Formula, Symmetry, System, Functional, Remark, Result, experiment
cubic Mn15Co, No. 221, -, DFT-PBE, -, "near-Fermi-level density of states (DOS, window half-width ≈ 0.4 eV) 1.587 states/eV per atom; spin polarization around the Fermi energy 59.24 %; highest spin magnetic moment among all atomic sites 2.028 μ_B", -
monoclinic Ta3Si3C5, No. 8, -, MS2, -, "near-Fermi-level density of states (DOS, window half-width ≈ 0.4 eV) 0.178 states/eV per atom", -
Zr4AlN3, P63/mmc, -, DFT (r2SCAN), -, "near-Fermi-level density of states (DOS, window half-width ≈ 0.4 eV) 0.252 states/eV per atom", -
cubic CuO2, No. 227, at 8 GPa, DFT-PBEsol, -, "near-Fermi-level density of states (DOS, window half-width ≈ 0.4 eV) 1.053 states/eV per atom; highest spin magnetic moment among all atomic sites 0.000 μ_B", -
monoclinic ZrMo2N3, No. 12, on the lattice of ZrNb2N3, DFT-PBE, -, "near-Fermi-level density of states (DOS, window half-width ≈ 0.4 eV) 0.600 states/eV per atom", -
monoclinic ordered TiSi0.875Ge0.125, No. 10, +1.2% uniaxial strain along [100], DFT-PBE, -, "near-Fermi-level density of states (DOS, window half-width ≈ 0.4 eV) 0.605 states/eV per atom; σ (uniaxial, tension positive) 0.269 GPa", -
trigonal HfTa2NbN4, No. 156, P3m1 order with 20% unlike pairs, DFT (LDA), -, "near-Fermi-level density of states (DOS, window half-width ≈ 0.4 eV) 0.228 states/eV per atom", -
Fe3Co2Cu7, P-4m2, -, DFT-PBEsol, -, "near-Fermi-level density of states (DOS, window half-width ≈ 0.4 eV) 0.887 states/eV per atom; spin polarization around the Fermi energy -64.35 %; highest spin magnetic moment among all atomic sites 2.620 μ_B", -
hexagonal MoAl5, No. 182, -, DFT-PBEsol, -, "near-Fermi-level density of states (DOS, window half-width ≈ 0.4 eV) 0.190 states/eV per atom", -
Sn4S3Se2Te3, Pm, -1.2% uniaxial strain along [010], vdW-DF2, -, "near-Fermi-level density of states (DOS, window half-width ≈ 0.4 eV) 0.314 states/eV per atom", -
monoclinic Al13Os4, No. 12, +1.5% uniaxial strain along [100], DFT-PBE, -, "near-Fermi-level density of states (DOS, window half-width ≈ 0.4 eV) 0.249 states/eV per atom; total energy per atom referenced to zero strain 2.249 meV atom⁻¹; σ (uniaxial, tension positive) 3.031 GPa", -
orthorhombic HfCo5NiGe6, No. 35, at 10 GPa, DFT (r2SCAN), -, "near-Fermi-level density of states (DOS, window half-width ≈ 0.4 eV) 0.545 states/eV per atom; spin polarization around the Fermi energy 5.69 %; highest spin magnetic moment among all atomic sites 0.462 μ_B", -
orthorhombic HfZrNb2O8, No. 38, -, DFT-PBEsol, "doubtful: the average over energy may be far from the value at the Fermi level itself, and can even change the other way", "near-Fermi-level density of states (DOS, window half-width ≈ 0.4 eV) 0.572 states/eV per atom", -
monoclinic Ta3W3C5, No. 8, -, DFT (r2SCAN), -, "near-Fermi-level density of states (DOS, window half-width ≈ 0.4 eV) 0.358 states/eV per atom", -
trigonal NiMoAl10, No. 149, -1.5% biaxial strain in the (0001) plane, DFT-PBE, -, "near-Fermi-level density of states (DOS, window half-width ≈ 0.4 eV) 0.493 states/eV per atom; total energy per atom referenced to zero strain 3.334 meV atom⁻¹; mean in-plane stress σ∥ (positive = tensile) -2.508 GPa", -
orthorhombic HfSi, No. 65, started as Amm2, DFT-PBE, -, "near-Fermi-level density of states (DOS, window half-width ≈ 0.4 eV) 0.513 states/eV per atom; ΔE (vs. Cmmm phase) 0.49 meV atom⁻¹", -
monoclinic RuPd3Si8, No. 12, at 4.5 GPa, DFT-PBE, -, "near-Fermi-level density of states (DOS, window half-width ≈ 0.4 eV) 0.240 states/eV per atom", -
monoclinic Zr7C3N4, No. 12, -0.8% biaxial strain in the (001) plane, DFT-PBE, -, "near-Fermi-level density of states (DOS, window half-width ≈ 0.4 eV) 0.268 states/eV per atom; total energy per atom referenced to zero strain 2.695 meV atom⁻¹; mean in-plane stress σ∥ (positive = tensile) -4.153 GPa", -
orthorhombic Nb2WMoO8, No. 47, -, DFT-PBEsol, -, "near-Fermi-level density of states (DOS, window half-width ≈ 0.4 eV) 0.463 states/eV per atom", -
simple cubic Bi, Pm-3m, -, PW91, doubtful, "near-Fermi-level density of states (DOS, window half-width ≈ 0.4 eV) 0.638 states/eV per atom", -
trigonal Au5Pd3Sn8, No. 164, -0.75% biaxial strain in the (0001) plane, WC, -, "near-Fermi-level density of states (DOS, window half-width ≈ 0.4 eV) 0.365 states/eV per atom", -
rhombohedral Co3PtPd8Ni4, No. 160, at 16 GPa, DFT-PBE, -, "near-Fermi-level density of states (DOS, window half-width ≈ 0.4 eV) 1.251 states/eV per atom; spin polarization around the Fermi energy -51.73 %; highest spin magnetic moment among all atomic sites 1.902 μ_B", -
NiMnSb, I-4m2, -, WC, not the ground state, "near-Fermi-level density of states (DOS, window half-width ≈ 0.4 eV) 0.559 states/eV per atom; highest spin magnetic moment among all atomic sites 3.695 μ_B", "NiMnSb (F-43m): ordered moment 3.85 μB (for Mn, XMCD sum rules)"
orthorhombic WNbO4, No. 47, -, DFT-PBE, "doubtful: the average over energy may be far from the value at the Fermi level itself, and can even change the other way", "near-Fermi-level density of states (DOS, window half-width ≈ 0.4 eV) 0.453 states/eV per atom", -
tetragonal HfZr2NbO8, No. 115, -3% biaxial strain in the (110) plane, AM05, doubtful, "near-Fermi-level density of states (DOS, window half-width ≈ 0.4 eV) 0.245 states/eV per atom", -
trigonal In3B3N5As, No. 156, -, DFT (LDA), -, "near-Fermi-level density of states (DOS, window half-width ≈ 0.4 eV) 0.174 states/eV per atom", -
orthorhombic TaHf7Si8, No. 47, -, DFT (r2SCAN), -, "near-Fermi-level density of states (DOS, window half-width ≈ 0.4 eV) 0.453 states/eV per atom", -
trigonal InB5P2Sb4, No. 156, -, DFT (r2SCAN), -, "near-Fermi-level density of states (DOS, window half-width ≈ 0.4 eV) 0.069 states/eV per atom", -
orthorhombic TaV3O8, No. 65, -1.6% biaxial strain in the (100) plane, DFT-PBEsol, "doubtful: the average over energy may be far from the value at the Fermi level itself, and can even change the other way", "near-Fermi-level density of states (DOS, window half-width ≈ 0.4 eV) 0.408 states/eV per atom; spin polarization around the Fermi energy 78.45 %", -
RhIr5Al6, P4/mmm, -, DFT-PBE, doubtful, "near-Fermi-level density of states (DOS, window half-width ≈ 0.4 eV) 0.255 states/eV per atom", -
Si3C, P3m1, at 1.5 GPa, DFT (r2SCAN), -, "near-Fermi-level density of states (DOS, window half-width ≈ 0.4 eV) 0.217 states/eV per atom", -
tetragonal CrN, No. 139, at 2.5 GPa, DFT-PBE, doubtful, "near-Fermi-level density of states (DOS, window half-width ≈ 0.4 eV) 0.545 states/eV per atom", -